Computed values

formula & symmetry & case & theory & remark & result & lab value \\
\hline
monoclinic TaMo$_{3}$CN & Cm & - & r2SCAN & - & a-axis length 10.05 Å; cell length b 2.942 Å; c-axis lattice parameter 5.167 Å; crystallographic density D$_{x}$ 10.92 g/cm^3; mean nearest-neighbour distance 2.111 Å; β angle of the conventional unit cell 99.80 deg & - \\
tetragonal NbCo$_{3}$Al$_{2}$ & P4/mmm & at 10 gigapascals & r2SCAN & - & density of states within about 0.2 eV of the Fermi energy 0.431 states/eV per atom & - \\
cubic Si$_{4}$GeC$_{3}$ & P-43m & -1.6% biaxial strain parallel to (001) & HSE03 & - & calculated band-gap energy 0.00 eV & - \\
rhombohedral CaCdC$_{2}$N$_{4}$ & R-3m & superlattice, 1/1 stacking & PET-OMAD-S (machine-learned potential) & - & elastic constant C$_{44}$ 7.23 GPa; Poisson's ratio (Hill) 0.391; longitudinal sound speed in the polycrystalline material 5.512 km/s; S-wave velocity of the polycrystalline material 2.331 km/s; θ$_{D}$ from elastic constants 328.5 K & - \\
HfSiCSn & P3m1 & - & SCAN+rVV10 & - & E$_{f}$ 0.55 eV/atom & - \\
FeSc3N & Pm-3m & - & WC & doubtful: it includes the strain energy of another functional's geometry & E$_{f}$ -0.80 eV/atom & - \\
CsSiS3 & P-1 & - & GLLB-SC & - & calculated band-gap energy 4.16 eV & - \\
tetragonal Rb$_{4}$SSe & P4/mmm & +1% biaxial strain parallel to (001) & PBEsol & - & calculated minimum vertical band gap 1.873 eV & - \\
orthorhombic Nb$_{5}$Cr & Cmmm & - & r²SCAN-L & - & density of states within about 0.4 eV of the Fermi energy 1.292 states/eV per atom & - \\
orthorhombic Cd$_{3}$STe$_{2}$ & Imm2 & - & Stillinger-Weber (force field) & without LO-TO splitting & ω$_{max}$(Γ) 350 1/cm & - \\
HgCdS2 & Cm & - & PBEsol & - & mean atomic volume 25.0 A^3/atom & - \\
tetragonal Ti$_{2}$Pt$_{2}$Pd$_{2}$InAl & P-4m2 & - & r2SCAN & - & crystallographic density D$_{x}$ 11.08 g/cm^3; mean nearest-neighbour distance 2.689 Å; a-axis length 4.329 Å; c-axis lattice parameter 6.725 Å; mean distance between the palladium site and the 13 closest atoms 2.866 Å & - \\
Li3Ag2AuAt6 & P31m & - & r²SCAN+rVV10 & doubtful: it includes the strain energy of another functional's geometry & E$_{f}$ -0.74 eV/atom & - \\
tetragonal Ti$_{2}$Sn & I4/mmm & shear strain of +1.2% between the [001] and [100] directions & PBEsol & without LO-TO splitting & ω$_{max}$(Γ) 265 1/cm & - \\
cubic Zr$_{3}$GaC & Pm-3m & - & HSE06 & - & density of states within about 0.2 eV of the Fermi energy 0.358 states/eV per atom; shear modulus (VRH average) 86.35 GPa; VRH-averaged elastic modulus E 216.8 GPa; elastic constant C$_{11}$ 308.1 GPa; elastic constant C$_{12}$ 67.78 GPa; elastic constant C$_{44}$ 69.06 GPa & - \\
orthorhombic MgScTiCSn & Pmmm & uniaxial ε_[010] = +2.25%, ε$_{⊥}$ = 0 & HSE06 & without LO-TO splitting & ω$_{max}$(Γ) 588 1/cm & - \\
PdLaBa$_{2}$O$_{6}$ & Fm$\bar{3}$m & - & MACE-MPA-0 (machine-learned potential) & - & mean atomic volume 16.2 A^3/atom & - \\
monoclinic Y$_{2}$C$_{3}$N$_{6}$ & C2/m & - & optB88-vdW & - & mean atomic volume 12.8 A^3/atom & - \\
tetragonal Sc$_{3}$InN$_{4}$ & P4/mmm & under uniaxial strain of +1.5% in the [001] direction & LDA & - & energy relative to the unstrained structure 2.407 meV atom⁻¹; tension-positive uniaxial stress 4.457 GPa & - \\
trigonal BaMnZnF$_{6}$ & P312 & - & PBEsol+SOC & - & magnetization M 0.56 μ_B/atom & - \\
tetragonal MgCdSe$_{2}$ & P-4m2 & - & r2SCAN & - & a-axis length 4.278 Å; c-axis lattice parameter 12.04 Å; crystallographic density D$_{x}$ 4.441 g/cm^3; mean nearest-neighbour distance 2.605 Å; minimum first-shell distance around Mg 2.577 Å; longest center-to-vertex distance in the Mg coordination polyhedron 2.584 Å & - \\
wurtzite AlAs & P6$_{3}$mc & under uniaxial strain of -2.4% in the [0001] direction & r2SCAN & - & wavenumber of the lowest-lying optical phonon at the Brillouin zone centre (negative if imaginary) 73.00 1/cm; average lattice thermal conductivity at room temperature 88.64 W m-1 K-1; κ$_{lat}$ ⊥ c at room temperature 89.28 W m-1 K-1; c-axis lattice thermal conductivity at room temperature 87.34 W m-1 K-1; isotropic average of the lattice thermal conductivity tensor at room temperature in the absence of isotopic disorder 88.64 W m-1 K-1 & unstrained AlAs (F-43m): thermal conductivity = 98 W/(m K) (300 K); unstrained AlAs (sphalerite, F-43m): thermal conductivity = 84 W/(m K) (300 K); unstrained AlAs (zincblende, F-43m): thermal conductivity = 0.8 W/(cm K), or 80 W/(m K) \\
trigonal In$_{4}$Ga$_{2}$Sb$_{5}$As & P3m1 & - & r2SCAN & - & crystallographic density D$_{x}$ 5.550 g/cm^3; mean nearest-neighbour distance 2.695 Å; a-axis length 4.486 Å; c-axis lattice parameter 22.02 Å; mean distance between the antimony site and the 4 closest atoms 2.770 Å & - \\
HfSSe & P3m1 & at 1.5 GPa & PET-OMAD-S+D3(BJ) (machine-learned potential) & - & wavenumber of the lowest-lying optical phonon at the Brillouin zone centre (negative if imaginary) 31.96 1/cm & - \\
B3As2Sb & I-4m2 & at 5 GPa & PBEsol & - & wavenumber of the lowest-lying optical phonon at the Brillouin zone centre (negative if imaginary) 131.8 1/cm; average lattice thermal conductivity at room temperature 311.6 W m-1 K-1; κ$_{lat}$ ⊥ c at room temperature 374.4 W m-1 K-1; isotropic average of the lattice thermal conductivity tensor at room temperature in the absence of isotopic disorder 368.1 W m-1 K-1 & - \\
triclinic Na$_{2}$BeGeSeS$_{3}$ & P1 & - & r2SCAN & - & static k value 8.8 & - \\
rhombohedral LaHI$_{2}$ & R3m & - & optB88-vdW & - & bulk modulus K 24 GPa & - \\
tetragonal RhCu$_{2}$Al & P4/mmm & - & MS2 & - & mean atomic volume 12.5 A^3/atom & - \\
tetragonal KCu$_{2}$VO$_{4}$ & I-42m & - & r2SCAN & - & calculated minimum vertical band gap 0.646 eV & - \\
trigonal Zn$_{2}$Al & P-3m1 & - & r²SCAN-L & - & mean atomic volume 15.1 A^3/atom & - \\
monoclinic YScSe$_{2}$O$_{6}$F$_{2}$ & Pm & - & r2SCAN & - & static k value 10.0 & - \\
hexagonal Zr$_{2}$GaC & P6$_{3}$/mmc & - & HSE06 & - & calculated band-gap energy 0.00 eV & - \\